Calculated properties

[PBE+D3(BJ)] Hg₂SeTe (Pmc2₁), (110) surface, 11.6 Å film: γ_surf = 0.2 J/m2
[PBE] Co₃Pd (Pmmm) (remark: doubtful: it includes the strain energy of another functional's geometry): formation energy from the elements = 0.1 eV/atom
[RPBE] Ni₂CuAl (Pmm2): computed electronic band gap = 0.0 eV
[r2SCAN] WS₂, neutral S on the W site (S(W)) in a sheet, 36-atom cell: ionization energy = 5.4 eV
[HSE06@PBE] zincospiroffite (Zn₂Te₃O₈), (001) surface, 17.3 Å film: ionization energy = 7.0 eV
[GFN1-xTB (tight binding)] TaNb₃Se₈ (P3m1): DOS near EF (about ±0.4 eV) = 0.983 states/eV per atom
[LDA] BaGa2H2 (P-3m1), O substituting for H, 1 in 12: DOS near EF (about ±0.4 eV) = 0.102 states/eV per atom
[LDA] HfTa₃O₈ (Pmmm) (remark: doubtful: it includes the strain energy of another functional's geometry): formation energy from the elements = -3.3 eV/atom
[LDA] Li₂SrGeS₄ (I4̄2m), under +0.8% of biaxial strain in the (001) plane: computed widest gap in the density of states around EF = 1.891 eV, computed E_LUMO − E_HOMO = 1.891 eV; vs experiment: unstrained Li2SrGeS4 (I-42m): optical gap = 3.75 eV (at an unstated temperature, from the absorption edge)
[r2SCAN] BiSi₁₅ (P1̄), close pair: pair binding energy (negative = bound) = 0.042 eV
[PBEsol+D3] MgZn₅O₆ (R3) (remark: doubtful: it includes the strain energy of another functional's geometry): formation energy from the elements = -1.7 eV/atom
[PBE] CoNiSi₂ (P2₁), (001) surface, 13.4 Å film: DOS near EF (about ±0.2 eV) = 0.494 states/eV per atom
[r2SCAN] TaPt₃S₂Se₆ (Pm), neutral Pt monovacancy (V(Pt)) (next to 2 S and 4 Se), 36-atom cell, from the pure elements (remark: doubtful: it includes the strain energy of another functional's geometry): ΔEf = 3.2 eV
[PBE] marcasite-type CoTe₂, Cu-on-Co substitution (Cu(Co)), 1 in 8: a = 5.359 Å, lattice parameter b = 6.348 Å, cell length c = 3.941 Å, avg. dopant–NN distance (6 neighbors) = 2.696 Å, ΔV_atom/V_atom = 1.650 %
[MS2] In₂PSb (R3m): DOS near EF (about ±0.4 eV) = 0.055 states/eV per atom
[r2SCAN] Chevrel-phase BaMo₆S₈: a = 9.368 Å, cell length c = 11.85 Å; vs experiment: a = 9.297, c = 11.773 Å (Chevrel phase, rhombohedral, 295 K, neutron powder diffraction)